Computed values

DFT-PBEsol run on ordered Ba₀.₅Ca₀.₅ (Pmmn), in the unit cell of BaSr (remark: doubtful) finished: electron-phonon mass enhancement parameter λ = 0.253, electronic MFP λe (T = 300 K) = 5.299 nm
optB88-vdW run on B20 GeRu (P2₁3) finished: mean atomic volume = 15.1 Å³ per atom
DFT-PBEsol run on AlO₆RuSr₂ (Fm3̄m), (001)-plane biaxial strain: +1.5% (remark: not the ground state) finished: electronic density of states near the Fermi level (within about 0.2 eV) = 0.306 states/eV per atom, spin polarisation near the Fermi level = 10.48 %, largest atomic spin magnetic moment = 1.349 μ_B, energy relative to the unstrained structure = 4.960 meV per atom, direction-averaged in-plane stress σip (positive for tension) = 4.625 GPa
hybrid DFT (HSE06) run on LaLuAg2Cu2Zn6 (Imm2), +1.6% biaxial strain in the (010) plane finished: electronic density of states near the Fermi level (within about 0.4 eV) = 0.417 states/eV per atom, energy relative to the unstrained structure = 3.745 meV per atom, direction-averaged in-plane stress σip (positive for tension) = 1.975 GPa
mBEEF run on CaGa₂PtSn (Fmm2) finished: calculated bandgap = 0.00 eV
DFT-PBEsol run on CoFeGaV (F4̄3m) finished: lattice parameter a = 5.664 Å, density ρ = 8.606 g/cm^3, avg. NN distance rNN = 2.453 Å [observed: a = 5.806 Å (polycrystal, 295 K, powder XRD)]
hybrid DFT (HSE06) run on Ag2GeS2Te (Cmc21) finished: formation energy per atom = -0.25 eV/atom
DD-r²SCANH run on NaY2AgSe4 (P2/m), at 1 GPa finished: calculated bandgap = 2.81 eV
SCAN+rVV10 run on CsClF6 (R-3m), +1% uniaxial strain along [11-20] finished: calculated bandgap = 3.43 eV
DFT (LDA) run on CsS (P6̄m2) finished: mean atomic volume = 34.3 Å³ per atom [observed: CsS (Immm): volume = 43.97 Å³/atom (diffraction)]
DFT (LDA) run on InO₄P (F4̄3m) finished: mean atomic volume = 21.9 Å³ per atom [observed: InO4P (Cmcm): volume = 11.75 Å³/atom (diffraction)]
DFT (r2SCAN) run on NbAs2 (C2/m), +1.5% biaxial strain in the (100) plane finished: maximum first-shell As–neighbour separation r_max = 3.049 Å, lattice strain Δd/d0 of the (100) planes = -0.808 %
hybrid DFT (HSE06) run on BaCa₂O₈Ta₂ (R3m) (remark: doubtful: it includes the strain energy of another functional's geometry) finished: formation energy per atom = -2.96 eV/atom
DFT-PBEsol run on Ba₂GeO₄ (Fddd), in the unit cell of Ba₂SiO₄ finished: lowest optical phonon frequency at Γ (imaginary shown as negative) = 31.69 cm^-1, mean electronic dielectric constant ε∞ = 3.601, directionally averaged long-wavelength refractive index = 1.898 [observed: unstrained Ba2GeO4 (orthorhombic, Pnma): refractive index = 1.83 (at 589 nm, least principal value)]
hybrid DFT (HSE06) run on GaMg₃N (Pm3̄m) (remark: without LO-TO splitting) finished: ω_max(Γ) = 494 cm^-1
DFT (r2SCAN) run on AgBaMg (P4/nmm) finished: mean atomic volume = 31.9 Å³ per atom